molybdenum diselenide (MoSe2), two-dimensional structure, in-plane strain: +2%, biaxial / DFT (PBEsol) / EA: 4.06 eV
B2 VRu (space group Pm-3m) / DFT (PBE) (remark: without LO-TO splitting) / highest Γ-point phonon frequency: 73 cm-1
C8 Nb7 Ta1 (space group P2/m, #10) / DFT-LDA / density of states N(E) averaged over approximately EF ± 0.4 eV: 0.355 states/eV per atom
Ag1 La3 (space group P63/mmc, #194) / DFT (PBEsol) / formation enthalpy: -0.02 eV/atom
NaCl-type tin telluride / r2SCAN meta-GGA / a: 6.371 Å / density ρ: 6.327 g/cm³ / mean nearest-neighbor separation: 3.185 Å / shortest center-to-vertex distance in the Sn coordination polyhedron: 3.185 Å / longest Sn bond length in the first coordination shell: 3.185 Å; vs measured: a = 6.31 Å (rocksalt), density = 6.445 g/cm³ (β, cubic)
CuPt-ordered In2PAs (space group R3m, #160), (0001) plane strained biaxially by +3% / PET-OMAD-S+D3(BJ) (machine-learned potential) / strain energy: 18.37 meV/atom / half-trace of the in-plane stress tensor (compression negative): 3.561 GPa
Mg4 O8 Si1 Sn1 (space group C2/m, #12) / PW91 (remark: doubtful) / hole effective mass mh* harmonically averaged over directions: 3.104 m_0
Co1 Ni2 Pt1 (space group R-3m, #166) / r2SCAN meta-GGA (remark: doubtful: it includes the strain energy of another functional's geometry) / formation enthalpy: 0.01 eV/atom
In7 P3 Sb4 (space group Imm2, #44), ε_[100] = +0.5%, uniaxial / MACE-MPA-0 (machine-learned potential) / volume per atom: 31.8 Å^3/atom
m-hafnium oxide, (001) plane strained biaxially by -1.5% / r2SCAN meta-GGA / a: 5.016 Å / unit-cell edge length b: 5.082 Å / lattice parameter c: 5.341 Å / density ρ: 10.39 g/cm³ / mean nearest-neighbor separation: 2.043 Å / shortest center-to-vertex distance in the O coordination polyhedron: 2.008 Å; vs measured: HfO2 (P21/c): a = 5.117, b = 5.175, c = 5.291 Å (on the paper's own axes); unstrained HfO2 (monoclinic, P21/c): density = 10050 kg/m³
ErSb (space group Fm-3m), on the lattice of ErAs / TPSS (remark: doubtful) / density of states N(E) averaged over approximately EF ± 0.2 eV: 3.139 states/eV per atom / average vF: 0.695 10⁵ m/s
yttrium niobate (YNbO4) (space group I-4m2, #119), ε_biax = +2.4% in the (100) plane, all other strains zero / DFT (PBEsol) / calculated lowest direct band-gap energy E_dir: 2.264 eV; vs measured: unstrained YNbO4 (C2/c): band gap = 4.1 eV (powder, absorption edge and luminescence excitation)
Sn2TiSiO8 (space group Cmm2) / rigid-ion Morse (force field) / volume per atom: 10.6 Å^3/atom
C2 Ta1 Zr1 (space group R-3m, #166) / DFT (PBEsol) (remark: without LO-TO splitting) / highest Γ-point phonon frequency: 696 cm-1
As1 Nb4 P3 (space group C2, #5), ε_[010] = -1.2%, uniaxial / DFT (PBE) / strain energy: 1.505 meV/atom / σ_uniaxial (tensile > 0): -2.420 GPa
zinc-blende SiGe (space group F-43m, #216) / RPBE / volume per atom: 22.6 Å^3/atom
Co1 Cu4 Pt1 (space group R-3m, #166) / MACE-MPA-0 (machine-learned potential) / lowest zone-center optical phonon frequency (negative if imaginary): 42.48 cm-1
Hg1 S1 Se1 Zn1 (space group P3m1, #156) / MACE-MPA-0 (machine-learned potential) / lowest zone-center optical phonon frequency (negative if imaginary): 37.43 cm-1
La2 O6 Pb1 Zr1 (space group I-42m, #121) / DFT (PBE) (remark: doubtful: it includes the strain energy of another functional's geometry) / formation enthalpy: -2.44 eV/atom
Mo4IrPt3 (space group Pmm2), -2.25% biaxial strain in the (001) plane / PW91 / calculated bandgap energy: 0.00 eV
Ge1 O8 Si2 Sn1 (space group C2, #5), ε_biax = +3% in the (001) plane, all other strains zero / DFT (PBE) / strain energy: 3.774 meV/atom / half-trace of the in-plane stress tensor (compression negative): 1.211 GPa
Hg2 Te3 Zn1 (space group Imm2, #44) / DFT-LDA / longest Zn bond length in the first coordination shell: 2.627 Å
K2ThF6 (space group P-62m) / LAK / volume per atom: 15.7 Å^3/atom
Cd1 Co1 Mg4 O6 (space group P-3m1, #164) / DFT (PBEsol) / density of states N(E) averaged over approximately EF ± 0.4 eV: 0.211 states/eV per atom / spin polarisation in the vicinity of the Fermi level: -98.79 % / maximum local spin moment: 2.555 μ_B